Simulation summary

We ran PBEsol on HfSn2PtS8 (No. 12) and found that its volume is 22.2 Å^3/atom. When In2TeS4 (No. 12) ((001) biaxial strain, ε = -1.5%) is calculated with r2SCAN+D3(BJ), the volume is 25.6 Å^3/atom. We ran rev-vdW-DF2 on orthorhombic NiGe (Pnma) and found that its volume is 13.9 Å^3/atom. Measurements on it find a volume of 13.40 Å³/atom (diffraction). When Ti4CN3 (No. 47) is calculated with r2SCAN, the volume is 9.6 Å^3/atom. We ran PBEsol on FrCdCl3 (No. 194) and found that its volume is 30.3 Å^3/atom. When Zn5S2SeTe2 (No. 8) ((001) biaxial strain, ε = +1%) is calculated with r2SCAN, the volume is 23.8 Å^3/atom. When Hf5In (No. 189) is calculated with mBEEF, the volume is 21.3 Å^3/atom. When Cs2CdS2 (No. 72) ((010) biaxial strain, ε = +0.8%) is calculated with PBEsol, the volume is 34.1 Å^3/atom. When Li2MgSnS4 (No. 10) is calculated with HISS, the volume is 17.7 Å^3/atom. When ordered Mg0.75Zn0.25O (No. 187) (at 3 GPa) is calculated with rigid-ion Morse (force field), the volume is 10.9 Å^3/atom. When InAlP2 (P-4m2) is calculated with PET-MAD-S 1.6 (machine-learned potential), the volume is 23.0 Å^3/atom. We ran LDA on WMo2Cr (F-43m) (-1.5% biaxial strain in the (001) plane) and found that its volume is 13.9 Å^3/atom. When Na3HF2 (No. 71) (-1.6% uniaxial strain parallel to [001]) is calculated with LDA, the volume is 11.8 Å^3/atom. When PdAg (Pmmn) is calculated with PBEsol, the volume is 15.5 Å^3/atom. When CdSnZn2Te4 (No. 82) (+1.5% uniaxial strain parallel to [001]) is calculated with HSE06, the volume is 34.5 Å^3/atom. We ran r2SCAN+SOC on Zr3HfTi2Ge2Si (No. 38) and found that its volume is 18.5 Å^3/atom. We ran r2SCAN on Sr2PtAl (R3m) (-1% uniaxial strain along [11-20]) and found that its volume is 34.0 Å^3/atom. When half-Heusler TiPtGe (No. 216) is calculated with PBEsol, the volume is 17.3 Å^3/atom. When Fe3Ni3SbAs2 (No. 189) is calculated with rev-vdW-DF2 (remark: not the ground state), the volume is 13.4 Å^3/atom. We ran r2SCAN on Sc6As2PSe3 (No. 12) and found that its volume is 20.1 Å^3/atom. When Cd5Se3Te2 (Immm) is calculated with r2SCAN, the volume is 25.1 Å^3/atom. We ran HSE06 on B2CTe (No. 122) and found that its volume is 11.3 Å^3/atom. We ran r2SCAN+D3(BJ) on ZnBr2 (P42/nmc) and found that its volume is 28.3 Å^3/atom. Measurements on ZnBr2 (I41/acd) find a volume of 29.42 Å³/atom (diffraction). We ran HSE06 on ordered Cd0.75Zn0.25Te (No. 25) and found that its volume is 33.7 Å^3/atom.